DFT results

GGA-PBEsol predicts that Sr2CdO3 in Immm has a volume of 16 Å^3/atom. DD-r2SCANH gives Mg2In2O5 in R3m, rhombohedral a calculated minimum direct band gap of 4.365 eV. PET-OMat-S (machine-learned potential) predicts that MoAu3 in P63/mmc has a bulk modulus K of 154 GPa. PBEsol+D3 gives ordered AlSeBr0.25Cl0.25I0.5 in P1, triclinic a calculated minimum direct band gap of 1.713 eV. r²SCAN predicts that KLaSSe in R3m, rhombohedral has an average electron effective mass of 0.68 m₀. HSE gives rhombohedral LaFeO3 (remark: doubtful) a calculated electronic band gap of 1.9 eV. GGA-PBEsol predicts that Ba4N2HCl in R-3m, rhombohedral (on the lattice of Sr4N2HCl) has a calculated electronic band gap of 0.3 eV. r²SCAN gives ordered Mg0.5Zn0.5Te in I-42d, tetragonal (-1% biaxial strain in the (110) plane) a total energy per atom referenced to zero strain of 1.443 meV atom⁻¹ and an average in-plane stress (tensile positive) of -0.745 GPa. HSE predicts that hcp Rh has a calculated electronic band gap of 0.0 eV. Experimentally, Rh (Fm-3m) has a band gap of 0 eV (a metal, no gap). r2SCAN+D3(BJ) gives HfS2 in R-3m, rhombohedral a softest optical mode frequency at q = 0 (negative if unstable) of 158.0 1/cm. LDA predicts that InAl2As2Bi in Pm has a volume of 26 Å^3/atom. r²SCAN predicts that Ta3Mo in P4/nmm has a cell length a of 3.248 Å, a c-axis lattice parameter of 13.15 Å, a mass per unit volume of 15.30 g cm⁻³ and a nearest-neighbor distance averaged over all atoms of 2.792 Å. HSE predicts that GeSi6C in P3m1, trigonal (+1% biaxial strain in the (0001) plane) (remark: without LO-TO splitting) has a maximum zone-center phonon frequency (no LO-TO splitting) of 658 1/cm. optB86b-vdW predicts that rocksalt ScS has a volume of 17 Å^3/atom. In experiments on it, the volume is 17.23 Å³/atom (diffraction). HSE gives CaB2ZrO6 in R-3c, rhombohedral a mass per unit volume of 3.601 g cm⁻³, a nearest-neighbor distance averaged over all atoms of 1.549 Å, a cell length a of 4.909 Å, a c-axis lattice parameter of 33.00 Å and an average Zr-site bond length (6 nearest neighbors) of 2.095 Å. optPBE-vdW gives CaTlSCl in R3m, rhombohedral a volume of 29 Å^3/atom.